| crystal | space group | system | theory | remark | result | expt. |
|---|---|---|---|---|---|---|
| orthorhombic TaPd3 | Pmmn, orthorhombic | - | EAM (force field) | - | mean atomic volume 15.8 Å³ per atom | TaPd3 (I4/mmm): volume = 15.01 Å³/atom (diffraction) |
| trigonal Sr3Fe3Si2NbO14 | P321, trigonal | substitutional Ga on the Si site (Ga_Si), 1 in 6 | DFT (PBEsol) | not the ground state | calculated largest energy gap near the Fermi level 0.569 eV; calculated energy gap between occupied and unoccupied states 0.000 eV | - |
| orthorhombic MnFe2Co3 | Cmmm, orthorhombic | (010) surface, 6.0 Å film | SOGGA | - | net magnetic moment μ 2.13 μB/atom | - |
| monoclinic Ru16SiGe | C2/m, monoclinic | - | r2SCAN meta-GGA | - | calculated band gap 0.00 eV | - |
| Chevrel phase CaMo6S8 | - | substitutional Te on the S site (Te_S) (next to 1 Ca and 3 Mo), 1 in 16 | DFT (PBEsol) | - | substitution energy E_sub 1.72 eV | - |
| monoclinic ScRh2PtB | P2/m, monoclinic | - | HSEsol | - | mean density of states in a window of roughly ±0.4 eV centred on E_F 0.068 states/eV per atom | - |
| dinickel orthosilicate spinel | - | substitutional Cl on the O site (Cl_O), 1 in 16 | DFT (PBEsol) | - | total spin magnetic moment of the cell 15 Bohr magnetons; maximum local spin moment 1.540 Bohr magnetons | - |
| monoclinic Cd8S2Se5Te | Cm, monoclinic | - | r2SCAN meta-GGA | - | lattice parameter a 29.22 angstrom; lattice constant b 4.331 angstrom; unit-cell parameter c 7.508 angstrom | - |
| ScMnGe | P4/nmm | (001) surface, 13.4 Å film | HSE06 hybrid DFT | doubtful | workfunction 2.91 eV | - |
| Cd5S3Se2 | Cm | (010) surface, 6.3 Å film | DFT (PBEsol) | - | EA 4.14 eV | - |
| trigonal Hf2CuZn6 | P-3m1, trigonal | neutral Zn vacancy (V_Zn), 27-atom cell | r2SCAN meta-GGA | - | average outward movement of the atoms coordinating the defect site -0.271 angstrom; largest displacement of a host atom 2.147 angstrom | - |
| hexagonal TiNb2Zn6 | P6/mmm, hexagonal | - | DFT (PBEsol) | - | bulk elastic modulus 141 GPa | - |
| Sc14HfTi | Amm2 | neutral Hf interstitial, 32-atom cell, from the pure elements | BEEF-vdW | - | formation enthalpy 2.25 eV | - |
| cubic ZrNbAl4 | F-43m, cubic | neutral Al vacancy (V_Al), 24-atom cell, from the pure elements | DFT (PBEsol) | - | formation enthalpy 0.88 eV | - |
| hexagonal Ca2Pd6Sb3 | P-62m, hexagonal | (10-10) surface, 19.7 Å film | r2SCAN meta-GGA | - | γ_surf 0.72 J m-2 | - |
| Ni3N | P6322 | C substituting for N, 1 in 6 | DFT-LDA | - | mean density of states in a window of roughly ±0.4 eV centred on E_F 0.739 states/eV per atom | - |